First-principles data

Calculations on rhombohedral Sb7Sn [R3m] (+0.5% [11-20] uniaxial strain) with LDA yield an atomic volume of 29.2 Å³ per atom. With GGA-PBE, we obtain for monoclinic CoNi2RuSi8 [P2/m] (remark: doubtful: it includes the strain energy of another functional's geometry) an enthalpy of formation of -0.31 eV atom⁻¹. Calculations on orthorhombic Hf3O8Zr [Amm2] ([010], [100] shear strain component = +5.4%) with MACE-MPA-0 (machine-learned potential) yield a total energy per atom referenced to zero strain of 18.20 meV atom⁻¹ and a shear stress of 9.428 GPa. Calculations on SnSiGe8C2 [Cm] (+1.6% biaxial strain in the (010) plane) with r²SCAN+rVV10 yield a DOS near EF (about ±0.4 eV) of 0.085 states/eV per atom. Calculations on trigonal MoN2Zr [P-3m1] (+1% [0001] uniaxial strain) with PET-OMat-S (machine-learned potential) yield an atomic volume of 11.2 Å³ per atom. Calculations on cubic Ba2O6SnTi [Fm-3m] (+2% biaxial strain parallel to (001)) with PBE0 yield a computed band-gap energy of 4.65 eV. Calculations on tetragonal BaBi2Mn2 [I4/mmm] (+3.6% biaxial strain parallel to (100)) with GGA-PBEsol yield a lattice constant c of 14.66 Å, a volumetric mass density of 7.736 g/cm^3, a mean distance to the closest neighbouring atom of 2.957 Å, a shortest Mn nearest-neighbour distance of 2.772 Å, a longest Mn–neighbour distance in the first coordination sphere of 3.126 Å and a perpendicular strain ε⊥ along the (100) normal of -2.400 %. In experiments on unstrained BaBi2Mn2 (ThCr2Si2-type tetragonal, I4/mmm), a = 4.49, c = 14.687 Å (300 K, powder XRD). Calculations on rhombohedral BiSb3Te6 [R3m] (-1.5% biaxial strain parallel to (0001)) with PBE+D3(BJ) yield a total energy per atom referenced to zero strain of 3.500 meV atom⁻¹ and an average in-plane stress (σxx + σyy)/2 (tensile > 0) of -1.081 GPa. With GFN1-xTB (tight binding), we obtain for SnGe [P63mc] (at 6 GPa) an atomic volume of 26.2 Å³ per atom. With PET-MAD-S 1.6 (machine-learned potential), we obtain for tetragonal Cr3MoO12 [P4mm] a min. optical phonon freq. at Γ (imag. as negative) of -365.9 cm-1. With r²SCAN, we obtain for cubic HfKLaO6Ti [F-43m] (external pressure of 3 GPa) an atomic volume of 12.6 Å³ per atom. With GGA-PBE, we obtain for NiPb2 [Pnnm] a volumetric mass density of 10.73 g/cm^3, a mean distance to the closest neighbouring atom of 2.642 Å, a lattice constant c of 3.640 Å and a mean distance d_avg of the 4 nearest atoms from the Pb site of 2.881 Å. With LDA, we obtain for a sheet of VHfS2Se2 (+1.5% biaxial strain in its plane) a DOS near EF (about ±0.2 eV) of 0.607 states/eV per atom, a spin polarization around the Fermi energy of 86.22 % and a highest spin moment of any atom of 1.050 μB. With rSCAN, we obtain for La2ScBiO6 [Fm-3m] (remark: doubtful: it includes the strain energy of another functional's geometry) an enthalpy of formation of -2.71 eV atom⁻¹. Calculations on monoclinic Cl8SnZr [P2] with PET-OMAD-S+D3(BJ) (machine-learned potential) yield an atomic volume of 25.5 Å³ per atom. Calculations on trigonal C2SiTi [P3m1] with GGA-PBE yield an enthalpy of formation of -0.15 eV atom⁻¹. With PET-MAD-S 1.6 (machine-learned potential), we obtain for Mg2Cd2SeTe3 [Amm2] a K0 of 39 GPa. With PET-MAD-S 1.6 (machine-learned potential), we obtain for orthorhombic AlMo3Nb3Pt [Pmm2] (-3% [100] uniaxial strain) an atomic volume of 16.0 Å³ per atom. With GGA-PBE, we obtain for rock-salt ZnO [Fm-3m] (+4.5% biaxial strain in the (001) plane) a total energy per atom referenced to zero strain of 17.91 meV atom⁻¹ and an average in-plane stress (σxx + σyy)/2 (tensile > 0) of 5.667 GPa. Calculations on tetragonal BaHf2O6Sr [P4/mmm] (-1% [001] uniaxial strain) with r²SCAN yield a unit-cell parameter a of 4.142 Å, a lattice constant c of 8.186 Å, a volumetric mass density of 8.014 g/cm^3, a mean distance to the closest neighbouring atom of 2.223 Å, a shortest Hf nearest-neighbour distance of 2.021 Å and a longest Hf–neighbour distance in the first coordination sphere of 2.072 Å. Calculations on alpha-LiAlO2 [R-3m] (+1.6% uniaxial strain along [1-100]) with CHGNet 0.3.0+D3(BJ) (machine-learned potential) yield an atomic volume of 8.1 Å³ per atom. Measurements on unstrained LiAlO2 (P41212) find a volume of 10.43 Å³/atom (345 K, diffraction). Calculations on orthorhombic AlAsInP [Pmm2] (+1.2% biaxial strain parallel to (001)) with GGA-PBEsol yield a computed direct gap Eg,dir of 0.754 eV. With LDA, we obtain for cubic Mg3Zr [Pm-3m] (at the lattice parameters of ZrCd3) a computed band-gap energy of 0.00 eV. Calculations on orthorhombic Co2Ni2Si5Ti3 [Pmm2] (+3% biaxial strain parallel to (001)) with MACE-MPA-0 (machine-learned potential) yield a total energy per atom referenced to zero strain of 14.40 meV atom⁻¹ and an average in-plane stress (σxx + σyy)/2 (tensile > 0) of 5.551 GPa.